Ca4 P2 Se1 (No. 62)
functional: DFT-r2SCAN
formation energy: -1.58 eV/atom

MnAl3Ge (manganese aluminum germanide) (No. 44)
functional: DFT-r2SCAN
formation energy: -0.09 eV/atom

CoO2 (cobalt oxide) (No. 60)
functional: r2SCAN+U
volume: 8.4 Å³/atom
measured: CoO2 (Cm): volume 10.12 Å³/atom (diffraction)

Cu1 Li1 O4 P1 (No. 14)
functional: DFT-HSE06
calculated least direct gap: 3.96 eV
density: 3.85 g/cm³

SrSc4Pd5 (P4/mmm)
functional: DFT-r2SCAN
shear modulus: 36 GPa
Young's modulus: 96 GPa

intermetallic TiVMn4Al2 (No. 123), double counting: fixed, bands: r2scan, kelvin: 600
functional: r2SCAN+DMFT at 600 K with a fixed double counting, paramagnetic
paramagnet's gap by DMFT: 0.0 eV
paramagnet's largest lasting local moment along one axis by DMFT: 1.33 μB
largest instantaneous local moment along one axis by DMFT: 2.33 μB

CoAuS2 (cobalt gold sulfide) (No. 166), (01-12) surface, spin-paired calculation
functional: DFT-r2SCAN
surface energy: 0.62 J/m2

intermetallic CuBe2 (No. 164)
functional: DFT-r2SCAN
shear modulus: 95 GPa
Young's modulus: 234 GPa

GdCu3O3 (gadolinium copper oxide) (No. 56)
functional: DFT-r2SCAN
density: 6.76 g/cm³
energy above competing phases: 35 meV/atom
cohesive energy: 5.09 eV/atom

PtAu2MoO6 (platinum gold molybdenum oxide) (No. 57)
functional: DFT-r2SCAN
formation energy: -0.96 eV/atom

AuSe3 (gold selenide) (No. 13), spin-paired calculation
functional: optB86b-vdW
formation energy: -0.02 eV/atom

Fe2 Ge1 O5 (No. 10)
functional: DFT-HSE06
calculated least direct gap: 2.12 eV
density: 4.37 g/cm³
energy above competing phases: 95 meV/atom

AuZn2Bi (P21/m)
functional: r2SCAN+rVV10
formation energy: -0.12 eV/atom

SrSn2Se5 (strontium tin selenide) (No. 2)
functional: DFT-r2SCAN
volume: 28.5 Å³/atom

C3 Sb1 Y2 (No. 7)
functional: r2SCAN+rVV10
volume: 18.0 Å³/atom

intermetallic FeCo (No. 194), double counting: fixed, kelvin: 600
functional: r2SCAN+DMFT at 600 K with a fixed double counting
magnetic ions' share of the states at the poorer edge of the gap by DMFT, taken as 0 if there is no gap or a wide band sets it: 0.00 %